First-principles data

Formula, Space group, System, Method, Atomic volume [Å3/atom], lab value
Mn2Rh3Sb, P-3m1, -, vdW-DF-C09, 15, -
WMo₂, P-1, -, GGA-PBEsol, 15, -
iron thiogallate (FeGa₂S₄), P-3m1, spins alternating (10-10) planes, rev-vdW-DF2, 20, FeGa2S4 (P-3m1): volume 19.91 Å³/atom (diffraction)
Ca₃RhCu, P2₁/m, +1.6% biaxial strain in the (100) plane, r²SCAN, 25, -
Cd₃HgZn₃S₇, R3m, -, r²SCAN, 23, -
Sr₂LaSnO, P4/mmm, -, GGA-PBEsol, 26, -
HfTi3C2N2, Pmmm, -1% biaxial strain in the (001) plane, r²SCAN, 10, -
W3Mo5, Imm2, -, HSE, 16, -
Ag3Pd5, Cm, -, EAM (force field), 15, -
Ca₂MnO₃, Immm, +3.6% uniaxial strain along [010], r²SCAN, 13, -
Ni₅Bi₃In₄, P3m1, -, r²SCAN, 20, -
Sr2CaB2Se6, C2/m, -, r²SCAN, 26, -
Zr₃NiLiCuAl₃, P-62c, -, r²SCAN, 17, -
FePtGa₂, P4/mmm, -, SevenNet-0 (machine-learned potential), 14, -
Mg₂Zn₂STe₃, R3m, -, HSE, 29, -
RbYbS2, P63/mmc, -, MS2, 26, "RbYbS2 (R-3m): volume 26.11 Å³/atom (293 K, diffraction)"